DFT results

- BaPbH6 (R-3m), at 16 GPa: DFT-PBEsol lattice constant a 6.522 Å, lattice constant c 6.513 Å, density 7.280 g/cm³, mean distance to the nearest neighbour 1.954 Å, shortest distance from Ba to its first shell of neighbours 2.350 Å, longest distance from Ba to its first shell of neighbours 2.454 Å
- hexagonal magnesium iron aluminum silicide (Mg3FeAl9Si5) (P-62m, no. 189): DFT-PBE lattice constant a 6.632 Å, lattice constant c 7.863 Å; vs measured: a = 6.64, c = 7.92 Å (diffraction)
- trigonal gallium aluminum antimonide (GaAl2Sb3) (P3m1, no. 156), under an applied pressure of 4 GPa: DFT-PBEsol lattice constant a 4.257 Å, lattice constant c 10.42 Å, density 4.964 g/cm³, mean distance to the nearest neighbour 2.602 Å, shortest distance from Al to its first shell of neighbours 2.608 Å, longest distance from Al to its first shell of neighbours 2.616 Å
- Nd3FeGaSe7 (P63): DFT-PBE lattice constant a 10.32 Å, lattice constant c 6.526 Å; vs measured: a = 10.245, c = 6.408 Å (293 K, diffraction)
- rhombohedral hafnium tantalum carbide (HfTaC2) (R-3m, no. 166): DFT-PBE lattice constant a 3.216 Å, lattice constant c 15.82 Å, density 13.48 g/cm³, mean distance to the nearest neighbour 2.264 Å, shortest distance from Hf to its first shell of neighbours 2.305 Å, longest distance from Hf to its first shell of neighbours 2.305 Å; vs measured: Ta0.5Hf0.5C (alloy, rock salt, Fm-3m): density = 13.6 g/cm³ (X-ray diffraction)
- 6H-SiC, [11-20] axis strained uniaxially by -0.5%: DFT-PBE lattice constant a 3.093 Å, lattice constant c 15.19 Å, density 3.183 g/cm³, mean distance to the nearest neighbour 1.891 Å, shortest distance from Si to its first shell of neighbours 1.890 Å, longest distance from Si to its first shell of neighbours 1.903 Å; vs measured: unstrained SiC (6H, P63mc): density = 3.22 g/cm³ (ceramic, hot pressed, 92% 6H with minor other polytypes, minimal porosity); unstrained SiC (wurtzite, 6-layer polytype, P63mc): a = 3.08 Å (listed c/a implies six-layer (6H) cell)
- orthorhombic Cu3AsP2Cl2 (Fmm2, no. 42), under an applied pressure of 3 GPa: DFT-PBE lattice constant a 6.437 Å, lattice constant b 7.996 Å, lattice constant c 12.19 Å, density 4.216 g/cm³, mean distance to the nearest neighbour 2.279 Å, shortest distance from As to its first shell of neighbours 2.290 Å
- orthorhombic strontium iron gallium oxide (SrFeGaO4) (Pnma, no. 62): PBE+U lattice constant a 9.541 Å, lattice constant b 3.096 Å, lattice constant c 11.00 Å
- Cu2MgSnS4 (I-4), +3% biaxial strain in the (001) plane: DFT-PBE lattice constant a 5.675 Å, lattice constant c 10.72 Å, density 3.832 g/cm³, mean distance to the nearest neighbour 2.375 Å, shortest distance from Mg to its first shell of neighbours 2.478 Å, longest distance from Mg to its first shell of neighbours 2.478 Å
- tetragonal sodium lanthanum titanium oxide (NaLaTi2O6) (I-42m, no. 121): DFT-PBEsol lattice constant a 5.405 Å, lattice constant c 7.797 Å, density 5.156 g/cm³, mean distance to the nearest neighbour 2.055 Å, shortest distance from O to its first shell of neighbours 1.947 Å, longest distance from O to its first shell of neighbours 1.949 Å
- tetragonal intermetallic PrCr4Al8 (I4/mmm, no. 139): DFT-PBE lattice constant a 9.033 Å, lattice constant c 5.065 Å; vs measured: a = 9.033, c = 5.128 Å (CeMn4Al8 type)
- HfZrC2 (R-3m): DFT-PBEsol lattice constant a 3.280 Å, lattice constant c 32.14 Å, density 9.777 g/cm³, mean distance to the nearest neighbour 2.315 Å, shortest distance from Zr to its first shell of neighbours 2.328 Å, longest distance from Zr to its first shell of neighbours 2.331 Å
- In5GaP6 (Pm), -1.5% uniaxial strain along [010]: DFT (LDA) lattice constant a 7.096 Å, lattice constant b 4.010 Å, lattice constant c 10.01 Å, density 4.837 g/cm³, mean distance to the nearest neighbour 2.456 Å, shortest distance from P to its first shell of neighbours 2.350 Å
- hexagonal lanthanum chromium germanide (LaCrGe3) (P63/mmc, no. 194), [11-20] axis strained uniaxially by +1.5%: DFT-PBE lattice constant a 6.219 Å, lattice constant c 5.739 Å, density 7.001 g/cm³, mean distance to the nearest neighbour 2.638 Å, shortest distance from Cr to its first shell of neighbours 2.509 Å, longest distance from Cr to its first shell of neighbours 2.525 Å; vs measured: unstrained LaCrGe3 (hexagonal perovskite, P63/mmc): a = 6.169, c = 5.752 Å (5 K, neutron powder diffraction)
- trigonal cerium yttrium scandium oxide (Ce2YScO6) (P3m1, no. 156), under an applied pressure of 6 GPa: DFT-PBEsol lattice constant a 3.649 Å, lattice constant c 11.24 Å, density 6.532 g/cm³, mean distance to the nearest neighbour 2.212 Å, shortest distance from O to its first shell of neighbours 2.007 Å, longest distance from O to its first shell of neighbours 2.987 Å
- trigonal NbMo3C2N2 (P3m1, no. 156), [11-20] axis strained uniaxially by +0.8%: DFT-PBEsol lattice constant a 2.891 Å, lattice constant c 11.34 Å, density 8.708 g/cm³, mean distance to the nearest neighbour 2.169 Å, shortest distance from C to its first shell of neighbours 2.146 Å, longest distance from C to its first shell of neighbours 2.238 Å
- orthorhombic intermetallic PdZnPb8 (C222, no. 21): DFT-PBEsol lattice constant a 6.699 Å, lattice constant b 12.17 Å, lattice constant c 6.719 Å, density 11.09 g/cm³, mean distance to the nearest neighbour 2.886 Å, shortest distance from Pb to its first shell of neighbours 2.865 Å
- tetragonal barium zirconium tin oxide (Ba2ZrSnO6) (P4/mmm, no. 123), [001] axis strained uniaxially by -3%: DFT-PBEsol lattice constant a 4.205 Å, lattice constant c 8.030 Å, density 6.791 g/cm³, mean distance to the nearest neighbour 2.218 Å, shortest distance from Zr to its first shell of neighbours 2.027 Å, longest distance from Zr to its first shell of neighbours 2.102 Å
- orthorhombic cesium gallium vanadium arsenide (Cs4GaVAs4) (I222, no. 23), -3.6% (010) biaxial strain: DFT-PBEsol lattice constant a 5.994 Å, lattice constant b 8.101 Å, lattice constant c 13.90 Å, density 4.685 g/cm³, mean distance to the nearest neighbour 2.783 Å, shortest distance from As to its first shell of neighbours 2.367 Å
- trigonal tin niobium molybdenum selenide (SnNbMoSe6) (P3m1, no. 156): rev-vdW-DF2 lattice constant a 3.574 Å, lattice constant c 18.37 Å, density 6.384 g/cm³, mean distance to the nearest neighbour 2.631 Å, shortest distance from Sn to its first shell of neighbours 2.671 Å, longest distance from Sn to its first shell of neighbours 2.674 Å
- orthorhombic hafnium zirconium titanium nitride (HfZr3Ti2N6) (Amm2, no. 38), -1.5% (001) biaxial strain: DFT (r2SCAN) lattice constant a 4.417 Å, lattice constant b 4.416 Å, lattice constant c 13.56 Å, density 7.934 g/cm³, mean distance to the nearest neighbour 2.182 Å, shortest distance from N to its first shell of neighbours 2.128 Å
- rhombohedral ZrNbCN (R3m, no. 160), [11-20] axis strained uniaxially by +1%: DFT-PBEsol lattice constant a 3.188 Å, lattice constant c 15.62 Å, density 7.567 g/cm³, mean distance to the nearest neighbour 2.231 Å, shortest distance from Nb to its first shell of neighbours 2.203 Å, longest distance from Nb to its first shell of neighbours 2.261 Å
- tetragonal lead zirconium titanium oxide (Pb3ZrTi2O9) (P4mm, no. 99): rev-vdW-DF2 lattice constant a 3.982 Å, lattice constant c 12.63 Å, density 7.901 g/cm³, mean distance to the nearest neighbour 2.058 Å
- triclinic Co16GeP5 (P-1, no. 2): DFT-PBE lattice constant a 6.592 Å, lattice constant b 6.597 Å, lattice constant c 6.691 Å
- orthorhombic tantalum tungsten nitride (TaW2N3) (Amm2, no. 38), -1.5% (100) biaxial strain: DFT-PBEsol lattice constant a 2.900 Å, lattice constant b 2.830 Å, lattice constant c 14.71 Å, density 16.25 g/cm³, mean distance to the nearest neighbour 2.180 Å, shortest distance from Ta to its first shell of neighbours 2.191 Å
- tetragonal intermetallic NaPb (P4/mmm, no. 123): DFT (r2SCAN) lattice constant a 3.335 Å, lattice constant c 4.982 Å, density 6.897 g/cm³, mean distance to the nearest neighbour 3.335 Å, shortest distance from Pb to another atom 3.335 Å
- ScLuTa2O8 (P2), +3% uniaxial strain along [001]: DFT-PBE lattice constant a 4.875 Å, lattice constant b 5.762 Å, lattice constant c 5.372 Å, density 7.819 g/cm³, mean distance to the nearest neighbour 1.988 Å, shortest distance from O to its first shell of neighbours 1.908 Å
- tetragonal ZnGeSi2N4 (I-4, no. 82), under an applied pressure of 6 GPa: DFT-PBEsol lattice constant a 4.649 Å, lattice constant c 8.012 Å, density 4.799 g/cm³, mean distance to the nearest neighbour 1.839 Å, shortest distance from Ge to its first shell of neighbours 2.226 Å, longest distance from Ge to its first shell of neighbours 2.226 Å
- rhombohedral gallium aluminum arsenide (Ga5AlAs6) (R3, no. 146): DFT-PBE lattice constant a 7.036 Å, lattice constant c 20.08 Å, density 4.775 g/cm³, mean distance to the nearest neighbour 2.490 Å, shortest distance from Al to its first shell of neighbours 2.481 Å, longest distance from Al to its first shell of neighbours 2.494 Å
- Zn2SSe (P3m1): DFT-PBEsol lattice constant a 3.880 Å, lattice constant c 12.75 Å, density 4.833 g/cm³, mean distance to the nearest neighbour 2.360 Å
- orthorhombic intermetallic Ru3Ir5 (Amm2, no. 38), -1.2% (001) biaxial strain: DFT (r2SCAN) lattice constant a 4.295 Å, lattice constant b 5.391 Å, lattice constant c 9.544 Å, density 19.00 g/cm³, mean distance to the nearest neighbour 2.658 Å, shortest distance from Ir to its first shell of neighbours 2.657 Å
- BaSrZr2O6 (Pmm2), -1.5% biaxial strain in the (001) plane: DFT (r2SCAN) lattice constant a 4.113 Å, lattice constant b 8.224 Å, lattice constant c 4.229 Å, density 5.844 g/cm³, mean distance to the nearest neighbour 2.204 Å, shortest distance from O to its first shell of neighbours 2.038 Å